First-principles data

At the r²SCAN level, Ba1 In2 Mg5 (space group Immm, orthorhombic) shows an absorption cross section per unit volume of a small sphere in water from 400 to 700 nm of 13 μm²/μm³ and an absorption cross section per unit volume of a small sphere in water from 700 to 1350 nm of 4.7 μm²/μm³.
According to r²SCAN, Co1 Ge2 Hf6 (space group P-62m, hexagonal) has a Hf 5d orbital occupancy per atom of 3.1, a DOS-weighted average of E − E_F over occupied Hf 5d states of -1.80 eV, a Co 3d orbital occupancy per atom of 7.9, a DOS-weighted average of E − E_F over occupied Co 3d states of -2.08 eV, a Ge 4s orbital occupancy per atom of 1.3 and a DOS-weighted average of E − E_F over occupied Ge 4s states of -8.98 eV.
According to r²SCAN, Ir1 Rh2 Y1 (space group R-3m, rhombohedral) has an ε_2^inter(0.5 eV) of 103, an ε_2^inter(0.75 eV) of 77, an ε_2^inter(1 eV) of 56, an ε_2^inter(1.25 eV) of 49, an ε_2^inter(1.5 eV) of 47 and an ε_2^inter(2 eV) of 25.
According to r²SCAN, Ga2 Ge1 Sr2 (space group C2/m, monoclinic) has a resistivity–mean free path product along the worst axis of 170 ×10⁻¹⁶ Ω m².
According to HSE06, Ac1 Cs1 S4 V1 (space group P21/m, monoclinic) has a calculated minimum direct band gap of 1.90 eV and a calculated band gap including spin-orbit coupling of 1.90 eV.
According to r2SCAN+rVV10, La2SbS (space group P-3m1) has a Sb 5p orbital occupancy per atom of 3.7, a DOS-weighted average of E − E_F over occupied Sb 5p states of -2.04 eV, a S 3p orbital occupancy per atom of 4.5 and a DOS-weighted average of E − E_F over occupied S 3p states of -4.49 eV.
At the r²SCAN level, Eu1 F6 K2 (space group Immm, orthorhombic) shows an E_VBM − E_VBM(opposite spin) of 0.16 eV and an E_CBM(opposite spin) − E_CBM of 3.84 eV.
At the r2SCAN+rVV10 level, 4H-gallium selenide shows a hole effective mass in the ab plane of 1.6 m_e and a c-axis hole effective mass of 0.15 m_e. Experiment gives GaSe (P63mc) a hole mass of 1.17 m_e (film, 3 layers, in the basal plane, room-temperature ARPES) and a hole mass of 1.33 m_e (film, 2 layers, in the basal plane, room-temperature ARPES).
At the r²SCAN level, Ba2Pd3CuSb4 (space group P-4m2) shows an ε_2^inter(3 eV) of 9.6 and an ε_2^inter(5 eV) of 7.8.
At the r²SCAN level, Ba4 Bi3 O12 Sr1 (space group C2/m, monoclinic) shows a visible light transmission (VLT) through a 10 nm film of 71 %, an energy width ΔE of the hyperbolic window of 0.65 eV and an average interband dielectric loss factor ε″ over the 800–2500 nm band of 0.09.
At the r2SCAN+rVV10 level, Cs2 O4 Sb1 Tl1 (space group I-4, tetragonal) shows an n-type DOS effective mass of 1.9 m_e, a N_c at 300 K of 6.4e+19 per cm³, an energy separation between the two lowest conduction bands of 0.56 eV, an effective hole mass of 6.3 m_e, a hole DOS mass m_dh of 5.8 m_e and an effective density of states for holes at T = 300 K of 3.5e+20 per cm³.
At the r2SCAN+rVV10 shifted to the HSE06 gap level, Bi2 Er1 K3 Te6 (space group C2/m, monoclinic) (remark: 4f levels left out) shows a calculated blueshift of the absorption onset from the bandgap of 0.21 eV, a lowest photon energy with direct absorption coefficient α_dir ≥ 10 μm⁻¹ of 2.53 eV, an α_direct at λ = 589 nm of 0.00 per μm and an ideal PCE at 0.5 μm absorber thickness (direct transitions only) of 12.0 %.
At the r²SCAN level, AuSe2 (space group P21/m) shows a G-modulus of 15.7 GPa, a Young's modulus of elasticity of 40.1 GPa, a negative ratio of transverse to axial strain of 0.27, a crystallographic density D_x of 8.18 g/cc, a bulk modulus (K) of 24.5 GPa and an A_U of 3.4.
According to HSE06, CrP3O9 (space group P-6c2) has a calculated minimum direct band gap of 5.56 eV.
According to r2SCAN+U, Ba2LaFeO5 (space group P21/c) has a total magnetic moment per atom of 0.00 Bohr magnetons per atom.
At the r²SCAN level, Tm2Si2O7 (space group C2/m) shows a volume per atom of 12.6 Å³ per atom. As measured, Tm2Si2O7 (C2/m) has a volume of 12.69 Å³/atom (293 K, diffraction).
According to r²SCAN, Cs1 Pt1 Sn2 (space group Cmcm, orthorhombic) has a Cs 5p orbital occupancy per atom of 5.9, a DOS-weighted average of E − E_F over occupied Cs 5p states of -9.68 eV, a Pt 5d orbital occupancy per atom of 9.1, a DOS-weighted average of E − E_F over occupied Pt 5d states of -3.21 eV, a Sn 5s orbital occupancy per atom of 1.6 and a DOS-weighted average of E − E_F over occupied Sn 5s states of -6.90 eV.
According to r2SCAN+rVV10, Br1 O1 Tl1 (space group Pmmn, orthorhombic) has an electric field gradient V_zz at O of 4.96 ×10²¹ V/m², a η_Q(O) of 0.11, a modulus of the oxygen nuclear quadrupole coupling e²Qq/h of 3.07 MHz and a highest zero-field quadrupole resonance frequency of the O nuclei of 0.920 MHz.
According to r2SCAN+rVV10, Cs1 Er1 Se2 (space group R-3m, rhombohedral) has a volume per atom of 31.2 Å³ per atom.
At the r²SCAN level, 121Sb Mössbauer spectroscopy of Au4 In1 Sb2 Sn1 (space group I4/mmm, tetragonal) shows an isomeric shift of Sb referred to InSb of -1.74 mm/s, an eQV_zz(Sb) of -1.79 mm/s, an electric field gradient V_zz at Sb of 4.08 ×10²¹ V/m² and a η_Q(Sb) of 0.00.
According to r²SCAN, Ga1 Pd1 Sc4 Zn2 (space group R-3m, rhombohedral) has an absorption cross section per unit volume of a small sphere in water from 400 to 700 nm of 17 μm²/μm³ and an absorption cross section per unit volume of a small sphere in water from 700 to 1350 nm of 8.7 μm²/μm³.
At the r²SCAN level, ZnGa2Al3 (space group P-1) shows an elastic stiffness C44 of 16.7 GPa, an elastic stiffness C55 of 17.8 GPa, an elastic stiffness C66 of 16.2 GPa, an elastic stiffness C14 of 2.8 GPa, an elastic stiffness C15 of -1.5 GPa and an elastic stiffness C16 of -2.6 GPa.
According to r²SCAN, As1 Ba1 Co2 P1 (space group I4mm, tetragonal) has a Bader volume averaged over Ba sites of 25.4 Å³, a Bader volume averaged over Co sites of 12.4 Å³, a Bader volume averaged over As sites of 22.9 Å³ and a Bader volume averaged over P sites of 20.6 Å³.
At the r²SCAN level, Er1 Mg1 Pd1 (space group P-62m, hexagonal) shows a reflectance at a wavelength of 450 nm of 50 %, a reflectance at a wavelength of 550 nm of 62 %, a reflectance at a wavelength of 633 nm of 62 % and a reflectance at a wavelength of 650 nm of 62 %.